According to PBEsol+SOC, Pr2CoCu3B4 (space group C222) has a magnetization M of 0.42 μ_B/atom.

At the DFT (r2SCAN) level, L10 FePt (space group P4/mmm) shows a magnetization M of 1.78 μ_B/atom. As measured, it has a net moment of 1.7 μB/atom.

At the optB88-vdW level, MnGaGe (space group P4/nmm) shows a magnetization M of 0.60 μ_B/atom. In experiments on it, the saturation moment per atom is 0.5533 μB (4.2 K, saturation magnetization).

According to hybrid DFT (HSE06), CoCrF6 (space group R-3) (remark: not the ground state) has a magnetization M of 0.87 μ_B/atom.

At the vdW-DF-C09 level, RbOsF6 (space group R-3m) (keeping the CsOsF6 lattice) shows a magnetization M of 0.38 μ_B/atom.

According to TM, TiVCo2Sb2 (space group P-4m2) has a magnetization M of 0.17 μ_B/atom.

According to DFT-PBEsol, BaSrFeTaO6 (space group F-43m) (remark: not the ground state) has a magnetization M of 0.49 μ_B/atom.

At the PBEsol+SOC level, MnFeZnAl3 (space group I4/mmm) shows a magnetization M of 0.26 μ_B/atom.